Q: What does r²SCAN give for monoclinic Cs₆B₂SO₅ (Pm)?
A: The atomic volume is 33 A^3/atom.

Q: What does rigid-ion Morse (force field) give for cubic TiZn₆O₈ (Fm3̄m) (+1.5% uniaxial strain parallel to [111])?
A: The strain energy is 1.810 meV/atom and the axial stress under uniaxial loading (tensile positive) is 3.886 GPa.

Task: estimate the r²SCAN result for Cd7S4Te3 (Imm2).
Answer: ΔH_f -0.7 eV atom⁻¹

Q: What does r²SCAN give for hexagonal CuAgLa₂Si₂ (P6̄m2)?
A: The average DOS within approximately ±0.2 eV of the Fermi level is 0.379 states/eV per atom, the Drude plasma energy ħω_p averaged over directions is 2.096 eV, the unscreened plasma energy in the basal plane is 2.500 eV, the direction-averaged resistivity scaling figure of merit (ρ_0λ) is 49.23 10⁻¹⁶ Ω m² and the bulk resistivity × MFP, basal plane is 35.99 10⁻¹⁶ Ω m².

Task: estimate the r²SCAN result for orthorhombic Sn₂F₃I (Cmcm).
Answer: atomic volume 23 A^3/atom
In experiments on it, the volume is 22.97 Å³/atom (diffraction).

Task: estimate the PET-OMat-S (machine-learned potential) result for cubic Au₃HfS₄ (P4̄3m).
Answer: ΔH_f -0.5 eV atom⁻¹

Task: estimate the HSE06+BSE result for M'-yttrium orthotantalate (sheared by +1.5% between the [010] and [100] axes).
Answer: lowest direct exciton binding energy 1.109 eV, E_X (lowest bright state) 5.500 eV and refractive index at 589 nm including excitonic effects 2.183

Q: What does DFT-LDA give for ZrS2 (P63mc)?
A: The atomic volume is 22 A^3/atom.

Q: What does r²SCAN give for hexagonal CuLaO₂ (P6₃/mmc) (biaxially strained by +1% in the (0001) plane, cell otherwise fixed)?
A: The calculated smallest valence-to-conduction band gap at the same k-point is 2.767 eV.

Task: estimate the GGA-PBEsol result for Hf3VC2N2 (P4mm).
Answer: ΔH_f -1.2 eV atom⁻¹

Task: estimate the HSE06+BSE result for rhombohedral HfBi₂MgO₆ (R3).
Answer: refractive index at 589 nm including excitonic effects 2.484

Task: estimate the optPBE-vdW result for Pt2Ni2GeSi (P4mm).
Answer: atomic volume 14 A^3/atom

Q: What does HISS+SOC give for trigonal rubidium hexachloroplumbate(IV) (P3̄m1) (using the Cs₂PbCl₆ cell parameters)?
A: The softest optical mode frequency at q = 0 (negative if unstable) is -25.40 1/cm.

Task: estimate the r²SCAN+D3(BJ)-ATM result for orthorhombic palladium(IV) fluoride (Fdd2) (+1.6% biaxial strain parallel to (001)) (remark: doubtful).
Answer: static dielectric constant ε_0 5

Q: What does GGA-PBEsol give for cubic In₂Pt (Fm3̄m) (+2.4% biaxial strain parallel to (111))?
A: The softest optical mode frequency at q = 0 (negative if unstable) is 125.6 1/cm.

Q: What does r²SCAN give for CrFe4Ni (F-43m)?
A: The mass density is 7.217 g/cc, the average nearest-neighbor distance ⟨d_NN⟩ is 2.517 Å, the lattice parameter along the a axis is 6.749 Å and the average Ni-site bond length (16 nearest neighbors) is 2.830 Å.